Calculated properties

TaNbRu2 (No. 123) by PBEsol -> cell length a 3.032 angstrom, c lattice constant 6.773 angstrom, theoretical density 12.69 g/cm^3, mean distance to the closest neighbouring atom 2.696 angstrom
fluorite-type PtAl2 (No. 225), under 3 GPa pressure by PBEsol -> cell length a 5.856 angstrom, theoretical density 8.236 g/cm^3, mean distance to the closest neighbouring atom 2.536 angstrom, shortest bond length from Pt to its first coordination sphere 2.536 angstrom, longest Pt bond length in the first coordination shell 2.536 angstrom, change in cell volume -2.047 %; vs experiment: PtAl2 (anti-CaF2 type, Fm-3m) at ambient pressure: a = 5.912 Å (powder XRD with LaB6 standard); PtAl2 (Fm-3m) at ambient pressure: density 7.963 g/cm³ (X-ray)
fcc La (Fm-3m) by PBEsol -> cell length a 5.146 angstrom, theoretical density 6.772 g/cm^3, mean distance to the closest neighbouring atom 3.638 angstrom; vs experiment: a = 5.305 Å (cubic), density 6.15 g/cm³ (fcc, 293 K)
rock-salt SrO (No. 225) by PBEsol -> cell length a 5.123 angstrom, theoretical density 5.119 g/cm^3, mean distance to the closest neighbouring atom 2.561 angstrom, shortest bond length from Sr to its first coordination sphere 2.561 angstrom, longest Sr bond length in the first coordination shell 2.561 angstrom; vs experiment: a = 5.16 Å (cubic), density 4.9 g/cm³